crystal  symmetry  system  method  remark  room-temperature resistivity [μΩ cm]  experiment
ScPt$_{2}$Cd  I$\bar{4}$m2  -  DFT-r2SCAN  -  10  -
TaPt2  Cmcm  -  DFT-r2SCAN  -  23  -
Ga$_{2}$AlN$_{2}$P  P3m1  biaxially strained by -2% in the (11$\bar{2}$0) plane  DFT-PBEsol  doubtful  50  -
HfVW2  Cmmm  on the lattice of NbVW2  DFT-r2SCAN  -  17  -
CaCoRuGe2  I-4m2  -  DFT-PBEsol  -  26  -
Hf$_{4}$AgGa  I422  -  DFT-PBEsol  -  108  -
SrCu2Ga  R-3m  -  DFT-r2SCAN  -  14  -
ZrNb$_{2}$Si$_{2}$  P4/mbm  -  DFT-PBEsol  -  26  -
GaAlNAs  P3m1  under 6 GPa  DFT-PBEsol  -  37  -
Zr$_{2}$CN  Pmma  -  DFT-PBEsol  -  31  -
W2NbSb  P42/mmc  on the lattice of Ta2NbSb  DFT-PBEsol  -  28  -
ordered W$_{0.75}$Mo$_{0.25}$  Pm$\bar{3}$n  -  DFT-r2SCAN  -  14  -
ZrWTiN$_{2}$  Cc  -  DFT-PBEsol  doubtful  72  -
Sc$_{2}$ZnSb  Amm2  at the lattice parameters of Y$_{2}$ZnSb  DFT-r2SCAN  -  67  -
TaSi$_{3}$C$_{4}$  P3m1  -  DFT-PBEsol  doubtful  227  -
Sc$_{3}$Al$_{4}$Ge$_{2}$  P$\bar{6}$2m  -  DFT-PBEsol  -  70  -
TaCu$_{3}$  P$\bar{6}$m2  -  DFT-PBEsol  -  22  -
Al$_{5}$Ga  Cmmm  -  DFT-r2SCAN  -  3  -
TaMo$_{5}$  Cmmm  -  DFT-PBEsol  -  6  -
HfIrRhIn  I$\bar{4}$m2  -  DFT-PBEsol  -  9  -
VSiSb  P4/nmm  -  DFT-r2SCAN  doubtful  21  -
PtAu  P4/nmm  -  DFT-r2SCAN  -  10  Au0.5Pt0.5 (alloy): resistivity 43.5 μΩ cm (quenched single-phase solid solution, approximate maximum near 50% Au)
Ti$_{2}$CB  P$\bar{3}$m1  -  DFT-r2SCAN  -  14  -
Ba$_{2}$CuZnAl$_{2}$  P$\bar{6}$m2  -  DFT-PBEsol  -  65  -
W2Nb3C5  P-6m2  -  DFT-PBEsol  -  34  -
LaNiRuSi$_{2}$  I$\bar{4}$m2  at the lattice parameters of LaNiRuGe$_{2}$  DFT-PBEsol  -  24  -
SrMgPdZn  R3m  -  DFT-r2SCAN  -  16  -
ScTi$_{2}$N$_{3}$  Immm  -  DFT-PBEsol  -  16  -
YMgAl  P$\bar{6}$2m  -  DFT-PBEsol  -  85  -
Ta$_{3}$Rh  Pm$\bar{3}$n  -  DFT-r2SCAN  -  22  -
BaZn2SiGe  Imm2  -  DFT-PBEsol  -  36  -
LuNi$_{2}$B$_{2}$C  I4/mmm  +1% uniaxial deformation along [001]  DFT-r2SCAN  -  47  unstrained LuNi2B2C (I4/mmm): resistivity 36 μΩ cm (single crystal, 300 K, dc transport)